Simulation summary

Within MACE-MPA-0 (machine-learned potential), RhCo2 (space group Immm, #71) is found to have a formation energy per atom of 0.1 eV/atom.
Within DFT-PBEsol, TaWO4 (space group Cmmm) (remark: doubtful: it includes the strain energy of another functional's geometry) is found to have a formation energy per atom of -2.3 eV/atom.
Experimentally, SiO2 (P43212) has a formation enthalpy of -909 kJ/mol (α-cristobalite, 298 K). Within r2SCAN+D3(BJ), α-cristobalite SiO2 (space group P43212) (remark: doubtful: it includes the strain energy of another functional's geometry) is found to have a formation energy per atom of -3.1 eV/atom.
In the lab, Sb2Te3 (rhombohedral, R-3m) shows a formation enthalpy of -56.5 kJ/mol (298 K). Within PET-OMAD-S+D3(BJ) (machine-learned potential), Sb2Te3 (space group Pnma, #62) is found to have a formation energy per atom of -0.1 eV/atom.
FeCoNi (space group P3m1, #156) was studied in DFT-PBE, where its formation energy per atom equals 0.0 eV/atom.
Ti5Nb2C3N4 (space group R3m) was studied in DFT-PBE, where its formation energy per atom equals -1.2 eV/atom.
Within PET-MAD-S 1.6+D3(BJ) (machine-learned potential), Mg2CdHg3Te6 (space group C2) is found to have a formation energy per atom of -0.5 eV/atom.
Within PET-OMat-S (machine-learned potential), Au2Cu (space group P-3m1, #164) is found to have a formation energy per atom of 0.0 eV/atom.
Within MACE-MPA-0 (machine-learned potential), RhPt (space group P4/mmm, #123) is found to have a formation energy per atom of 0.0 eV/atom.
Within DFT-PBE, CuScSe2 (space group I-42d, #122) (remark: doubtful: it includes the strain energy of another functional's geometry) is found to have a formation energy per atom of -1.0 eV/atom.
Within DFT-PBE, HfTeS2 (space group P21/m) (remark: doubtful: it includes the strain energy of another functional's geometry) is found to have a formation energy per atom of -1.1 eV/atom.
Within DFT-PBEsol, CsRbPtI6 (space group F-43m, #216) is found to have a formation energy per atom of -1.0 eV/atom.
Within AM05, ordered AlP0.5As0.5 (space group R3m, #160) (remark: doubtful: it includes the strain energy of another functional's geometry) is found to have a formation energy per atom of -0.5 eV/atom.
Experiment gives ScS (Fm-3m) a formation enthalpy of -413 kJ/mol (powder, 298 K, mass-loss Knudsen effusion). Within SevenNet-0 (machine-learned potential), NaCl-type ScS is found to have a formation energy per atom of -1.9 eV/atom.
Within DFT (LDA), MoSeTe (space group P-3m1, #164) is found to have a formation energy per atom of -0.5 eV/atom.
K2Au2GeSe4 (space group Fddd, #70) was studied in DFT-r2SCAN (remark: doubtful: it includes the strain energy of another functional's geometry), where its formation energy per atom equals -0.7 eV/atom.